compound, space group, method, volume per atom [Å³/atom], measured
barium tellurate (BaTeO4), "P2_1/c, No. 14", DFT-r2SCAN, 17.0, "volume 16.71 Å³/atom (295 K, diffraction)"